compound & symmetry & system & expt. & theory & remark & result \\
\hline
Na4HgP2 & R-3m & -1.5% uniaxial strain along [0001] & unstrained Na4HgP2 (R-3m): volume 26.32 Å³/atom (diffraction) & PET-OMat-S+D3(BJ) (machine-learned potential) & - & V/N 24.9 Å3/atom \\
Co$_2$Rh$_5$Pt & I4/mmm & - & - & MS-PBEl & - & mean density of states in a window of roughly ±0.2 eV centred on E$_F$ 0.938 states/eV per atom; spin polarization near the Fermi level -20.87 %; maximum site-projected spin moment 2.083 μB \\
TiPtSn & P63/mmc & - & - & DFT (PBEsol) & - & ΔH$_f$ -0.65 eV/atom \\
LuAlO3 & R3m & on the lattice of BiAlO3 & - & HSE06+BSE & - & median optical transition energy 8.188 eV \\
AgInSn & F$\bar{4}$3m & - & - & HSE06 hybrid DFT & - & V/N 24.9 Å3/atom \\
Sr$_3$Ca$_3$HfO$_8$ & C2/m & -1% uniaxial strain along [001] & - & DFT (PBEsol) & doubtful & hole effective mass (harmonic mean over directions) 1.135 m_e \\
UAs$_2$ & Pnma & +2.4% biaxial strain in the (100) plane & - & r2SCAN meta-GGA & - & net spin moment 0.67 μB per atom \\
Si$_2$H$_2$Cl$_4$ & P2$_1$/c & at 6 GPa & - & HISS & - & theoretical minimum vertical band gap 6.155 eV \\
MnFe$_3$Co$_3$Pt & P4mm & - & - & PET-OMat-S (machine-learned potential) & not the ground state & V/N 12.2 Å3/atom \\
MgHg$_2$Zn$_3$Te$_6$ & P3m1 & - & - & SevenNet-l3i5 (machine-learned potential) & without LO-TO splitting & ω$_{max}$(Γ) 239 cm-1 \\
CaPb$_2$O$_5$ & C2/c & - & - & HSE06 hybrid DFT & - & theoretical minimum vertical band gap 1.681 eV \\
V5Ru3 & P4/mmm & - & - & rVV10 & - & mean density of states in a window of roughly ±0.2 eV centred on E$_F$ 1.150 states/eV per atom \\
Sr$_3$Cr$_2$N$_8$ & R$\bar{3}$m & on the lattice of Sr3Cr2O8 & - & r2SCAN meta-GGA & - & mean density of states in a window of roughly ±0.4 eV centred on E$_F$ 0.203 states/eV per atom; spin polarization near the Fermi level -87.32 %; maximum site-projected spin moment 0.792 μB \\
phenacite-type Ge$_3$N$_4$ & - & +3% biaxial strain in the (11-20) plane, other dimensions held & - & DFT (PBEsol) & - & CBM effective mass 0.21 m_e \\
C28H16S2 & P21/c & at 1.5 GPa & C28H16S2 (P21/c) at ambient pressure: volume 10.14 Å³/atom (113 K, diffraction) & HSE06+D3(BJ) & - & V/N 9.1 Å3/atom \\
Xe & Fm$\bar{3}$m & - & - & LDA+SOC & doubtful: the result may owe much to the strain of another method's geometry & hole effective mass (harmonic mean over directions) 1.725 m_e \\